At the MACE-MPA-0 (machine-learned potential) level, face-centered cubic elemental tin shows an incompressibility of 51 GPa. When Sn (β, I41/amd) is measured, the bulk modulus is 58.2 GPa (293 K).

At the vdW-DF2 level, fcc iridium shows an incompressibility of 244 GPa. In the lab, it shows a bulk modulus of 339 GPa (fcc, high-pressure powder XRD).

According to SevenNet-0 (machine-learned potential), CuNiAl3 (P3m1) has an incompressibility of 127 GPa.

At the GGA-PBE level, LuPd3 (Pm-3m) shows an incompressibility of 135 GPa.

According to PET-OMat-S (machine-learned potential), trigonal Mn2CaS3 (#164) has an incompressibility of 65 GPa.

According to PET-OMAD-S (machine-learned potential), monoclinic LiPSe2 (#9) has an incompressibility of 23 GPa.

At the r²SCAN level, monoclinic HgCdTe2 (#8) shows an incompressibility of 40 GPa.

At the r²SCAN level, YPdIn (F-43m) shows an incompressibility of 81 GPa.

According to GGA-PBEsol, tetragonal Zn2SeS (#115) has an incompressibility of 71 GPa.

At the Stillinger-Weber (force field) level, trigonal Cd6S3Se2Te (#157) shows an incompressibility of 55 GPa.

At the GGA-PBE level, cubic BiTiBaNaO6 (#216) shows an incompressibility of 133 GPa.

At the MACE-MPA-0 (machine-learned potential) level, hexagonal Lu2Si3O9 (#193) shows an incompressibility of 137 GPa.

According to CHGNet 0.3.0 (machine-learned potential), alpha-quartz silicon(IV) oxide (#154) has an incompressibility of 44 GPa. Experimentally, it has a bulk modulus of 37.8 GPa (quartz).

At the PET-OMat-S (machine-learned potential) level, rhombohedral Fe3PdIr3 (#146) shows an incompressibility of 191 GPa.

At the GFN1-xTB (tight binding) level, trigonal Sn5Si3 (#156) shows an incompressibility of 64 GPa.

At the GGA-PBE level, PbTiO3 (Pm-3m) (on the lattice of BaTiO3) shows an incompressibility of 141 GPa. In the lab, unstrained PbTiO3 (tetragonal perovskite, P4mm) shows a bulk modulus of 85.7 GPa (X-ray diffraction).

At the MACE-MPA-0 (machine-learned potential) level, orthorhombic Ni5PdFeMn (#38) shows an incompressibility of 190 GPa.

According to MACE-MPA-0 (machine-learned potential), tetragonal Cu2AlTi (#99) has an incompressibility of 127 GPa.

According to GGA-PBEsol, cubic perovskite CsCdF3 (Pm-3m) has an incompressibility of 64 GPa. In the lab, it shows a bulk modulus of 63.31 GPa (cubic perovskite, 298 K, adiabatic, from single-crystal elastic constants, ultrasonic pulse).

According to GGA-PBE, fcc aluminium has an incompressibility of 79 GPa. As measured, it has a bulk modulus of 75 GPa (293 K).

At the r2SCAN+D3(BJ) level, monoclinic H4MgZnO4 (#12) shows an incompressibility of 64 GPa.

According to PW91, diamond cubic Si (Fd-3m) has an incompressibility of 89 GPa. Measurements on it find a bulk modulus of 97.8 GPa.

According to GGA-PBE, cubic hafnium(IV) oxide has an incompressibility of 246 GPa. Experiment gives HfO2 (PbCl2 type, Pnma) a bulk modulus of 340 GPa.

At the PET-OMat-S (machine-learned potential) level, orthorhombic Bi2Cu3Ag3 (#25) shows an incompressibility of 74 GPa.

At the r²SCAN level, L10 PtPd shows an incompressibility of 232 GPa.

According to PET-OMat-S (machine-learned potential), orthorhombic Sn2Zn3Pt3 (#25) has an incompressibility of 91 GPa.

According to PET-OMat-S (machine-learned potential), monoclinic Ni2CoRuSi8 (#10) has an incompressibility of 160 GPa.

At the SevenNet-l3i5 (machine-learned potential) level, tetragonal VScSi2S2 (#99) shows an incompressibility of 94 GPa.

At the revPBE level, Co (Fm-3m) shows an incompressibility of 198 GPa. Experiment gives it a bulk modulus of 187 GPa (fcc).

According to r²SCAN, B1 magnesium selenide has an incompressibility of 66 GPa. Experiment gives it a bulk modulus of 62.8 GPa (powder, energy-dispersive X-ray diffraction under pressure).

According to PET-OMat-S (machine-learned potential), NbTaN2 (P-6m2) has an incompressibility of 332 GPa.

At the r²SCAN level, cubic W3In (#225) shows an incompressibility of 257 GPa.